{"formula": "trigonal MnMoIr₆", "sg": "P3̄m1", "case": "(2+2) SL", "xc": "DFT-r2SCAN", "density of electronic states g(E) within roughly 0.4 eV on either side of the Fermi level [states/eV per atom]": 0.749, "spin polarization P close to the Fermi level [%]": 40.85, "maximum local spin moment [μB]": 3.563}
{"formula": "tetragonal MgZnC", "sg": "P4/nmm", "case": "(1+1) SL", "xc": "DFT-PBEsol", "remark": "doubtful", "mean high-frequency relative permittivity": 10.79, "orientationally averaged refractive index in the long-wavelength limit": 3.284}
{"formula": "orthorhombic NaAgCu₂Zr₂S₆", "sg": "Amm2", "case": "(1+1) SL", "xc": "DFT-r2SCAN", "computed VBM–CBM gap [eV]": 0.80}
{"formula": "orthorhombic Rb₂Pt₃Se₄", "sg": "Fmmm", "xc": "DFT-r2SCAN", "mass density [g/cc]": 7.088, "mean distance to the closest neighbouring atom [Å]": 2.748, "cell length a [Å]": 6.603, "b [Å]": 11.37, "cell parameter along the c axis [Å]": 13.39, "average distance from Se to its 3 nearest neighbors [Å]": 2.474}
{"formula": "trigonal ordered Cd₀.₅Hg₀.₅Te", "sg": "P3m1", "case": "(2+2) SL", "xc": "DFT-PBEsol", "computed VBM–CBM gap [eV]": 0.00}
{"formula": "monoclinic tantalum diarsenide", "sg": "C2/m", "xc": "MACE-MPA-0 (machine-learned potential)", "atomic volume [Å³/atom]": 18.2}
{"formula": "monoclinic Ti₂W₂Co₂CuAg", "sg": "Pm", "case": "(1+1) SL", "xc": "EAM (force field)", "remark": "doubtful: it relaxed to a cell whose proportions differ from the given one's by over 8%", "Debye temperature Θ_D from the average sound velocity [K]": 299.9}
{"formula": "Ta2WFe", "sg": "P4/mmm", "xc": "DFT-PBEsol", "density of electronic states g(E) within roughly 0.4 eV on either side of the Fermi level [states/eV per atom]": 0.725, "spin polarization P close to the Fermi level [%]": 19.38, "maximum local spin moment [μB]": 0.948, "K_MCA (> 0 for an easy axis) [MJ/m³]": 2.504, "element-resolved orbital moment for the most magnetic element [μB]": 0.071, "G_Hill [GPa]": 82.54}
{"formula": "PdNi3Ge2", "sg": "P4mm", "xc": "DFT-r2SCAN", "mass density [g/cc]": 9.195, "mean distance to the closest neighbouring atom [Å]": 2.359, "cell length a [Å]": 3.556, "cell parameter along the c axis [Å]": 6.110, "average distance from Pd to its 9 nearest neighbors [Å]": 2.679}
{"formula": "orthorhombic BaSrNi₂Zn₂Ge₄", "sg": "C222", "xc": "DFT-r2SCAN", "ΔE_f [eV atom⁻¹]": -0.41}
{"formula": "tetragonal AgScS₂", "sg": "I4̄2d", "xc": "DFT-r2SCAN", "CBM effective mass [m_e]": 0.92}
{"formula": "rhombohedral V₄Cr", "sg": "R3̄m", "xc": "vdW-DF-cx", "density of electronic states g(E) within roughly 0.4 eV on either side of the Fermi level [states/eV per atom]": 1.350}
{"formula": "Zr2InAl", "sg": "Cmmm", "xc": "DFT-r2SCAN", "density of electronic states g(E) within roughly 0.4 eV on either side of the Fermi level [states/eV per atom]": 0.643}
{"formula": "cubic CaGeO3 perovskite", "sg": "Pm-3m", "xc": "AFQMC", "atomic volume [Å³/atom]": 10.4, "lab value": "CaGeO3 (Pnma): volume 10.32 Å³/atom (diffraction)"}
{"formula": "orthorhombic Nb₂NiRu", "sg": "Pmma", "case": "(2+2) SL", "xc": "DFT-r2SCAN", "ΔE_f [eV atom⁻¹]": -0.17}
{"formula": "trigonal Ca₂MgH₆", "sg": "P3̄m1", "xc": "DFT (LDA)", "computed VBM–CBM gap [eV]": 1.68}